DFT results

Formula, Symmetry, Case, Theory, Remark, Result, lab value
Mn2OsSn, F-43m, -, HSE06, -, magnetization M 2.02 Bohr magnetons per atom, -
BaCu2TiO3Se, P1, -, GGA-PBEsol, -, static dielectric constant κ 12.4, -
tetragonal IrLaAs, I41md, -, vdW-DF-C09, -, computed band-gap energy 0.00 eV, "band gap = 0 eV (a metal, no gap)"
orthorhombic In4RhIrSr2, Amm2, -, GGA-PBEsol, without LO-TO splitting, highest optical phonon frequency at Γ 161 cm⁻¹, -
ZrTiSn2C4, P3m1, -, GGA-PBEsol, -, lowest zone-centre optic mode frequency (negative when imaginary) 61.60 cm⁻¹, -
rhombohedral NbAl2KO6, R3, -, OFR2, -, computed direct band gap 3.096 eV, -
tetragonal AgSc2Cd, P4/mmm, using the CdY2Ag cell parameters, SG4, -, density of states within about 0.2 eV of the Fermi energy 1.056 states/eV per atom; average v_F 2.909 10⁵ m/s, -
hexagonal InZnV4N2, P-6m2, -, r2SCAN+rVV10+SOC, -, ΔH_f -0.75 eV per atom, -
orthorhombic AgBaO2, Cmcm, -, GGA-PBEsol, -, volume 17.5 Å³/atom, -
triclinic GaKF3, P-1, -, GGA-PBEsol, -, shear modulus (VRH average) 8.29 GPa; VRH Young's modulus 21.12 GPa; Γ-point frequency of the computational cell's topmost phonon branch 571.9 cm⁻¹; Hill-averaged Poisson ratio 0.274; aggregate compressional wave velocity V_P 2.907 km s⁻¹; transverse wave speed c_T in a polycrystalline solid 1.623 km s⁻¹, -
trigonal Sn2Pt3Ti3Si, P3m1, -, PET-OMat-S (machine-learned potential), -, volume 19.1 Å³/atom, -
monoclinic GaAlIn2N2Sb2, Pm, -, LDA, -, volume 21.2 Å³/atom, -
full-Heusler AlFe2Ta, -, at 16 GPa, r²SCAN, -, lowest zone-centre optic mode frequency (negative when imaginary) 247.7 cm⁻¹; isotropic average of the lattice thermal conductivity tensor at room temperature 47.86 W/m·K; average κ_L at room temperature (isotopically pure) 48.45 W/m·K, -
tetragonal In2S3, I41md, -, PET-OMat-S+D3(BJ) (machine-learned potential), -, volume 29.8 Å³/atom, In2S3 (R-3c): volume = 21.83 Å³/atom (diffraction)
SiSn3O8, C2/m, -, GGA-PBEsol, -, bulk modulus B 206 GPa, -
tetragonal Pd2SrSiAs, I4mm, -, HSE06, -, computed band-gap energy 0.00 eV, -
cubic IrTi3, Fm-3m, -, r2SCAN-L, "doubtful: the cells may be in different spin or electronic states, so their differences needn't come from the stated change", density of states within about 0.2 eV of the Fermi energy 1.603 states/eV per atom; average v_F 2.910 10⁵ m/s, -
tetragonal HgMgLi2As2, P-4m2, -, PET-OMAD-S (machine-learned potential), -, lowest zone-centre optic mode frequency (negative when imaginary) 58.53 cm⁻¹, -
orthorhombic MoHf3, Immm, -, HSE06, -, volume 20.6 Å³/atom, -
Ga3AlN3P, P3m1, -, GGA-PBEsol, without LO-TO splitting, highest optical phonon frequency at Γ 711 cm⁻¹, -
NiPtAl2, P4/mmm, on the lattice of RuPtAl2, optPBE-vdW, without LO-TO splitting, highest optical phonon frequency at Γ 297 cm⁻¹, -
trigonal BiSF, P3m1, -, DD-r2SCANH+SOC, -, computed band-gap energy 1.79 eV, -
trigonal IrNaCs2Cl6, P-3m1, -, PET-OMAD-S (machine-learned potential), -, shear modulus (VRH average) 4.56 GPa; VRH Young's modulus 11.59 GPa; elastic constant C11 22.69 GPa; elastic constant C12 6.76 GPa; elastic constant C13 0.94 GPa; elastic constant C33 16.24 GPa, -
tetragonal IrAgRb2Cl6, I4/m, -, PET-MAD-S 1.6 (machine-learned potential), -, volume 25.8 Å³/atom, -